Calculated properties

[AM05] molybdenum (Mo): volume = 15.3 Å³ per atom [measured: volume = 15.57 Å³/atom (diffraction)]